DFT results

derived from a Pourbaix diagram (r²SCAN, with tabulated energies of ions and oxides) predicts that Ni₄Sb₃Te₂ (P6₃/mmc) has a worst-case Pourbaix instability ΔG_pbx normalised per nickel atom (pH = 14, E = −0.2 to 0.2 V) of 0.12 eV.
derived from a Pourbaix diagram (r²SCAN, with tabulated energies of ions and oxides) gives NiAs-type NiTe (P6₃/mmc) a worst-case Pourbaix instability ΔG_pbx normalised per nickel atom (pH = 14, E = −0.2 to 0.2 V) of 0.35 eV.
derived from a Pourbaix diagram (r²SCAN, with tabulated energies of ions and oxides) predicts that the nickel lead sulfide Ni₃Pb₂S₂ (R3̄m) has a worst-case Pourbaix instability ΔG_pbx normalised per nickel atom (pH = 14, E = −0.2 to 0.2 V) of 0.23 eV.